Computed values

VAl2Cl8 (space group C2/c, no. 15), neutral Cl_V, 44-atom cell by r²SCAN → M_tot per cell 8 Bohr magnetons, maximum local spin moment 2.423 Bohr magnetons
cubic zinc nitride by HISS → theoretical largest spacing between adjacent energy levels near the Fermi level 1.659 eV, theoretical energy separation between the highest filled and lowest empty states 1.659 eV; vs lab value: Zn3N2 (cubic anti-bixbyite, Ia-3): band gap = 1.2 eV (film, optical transmittance and reflectance)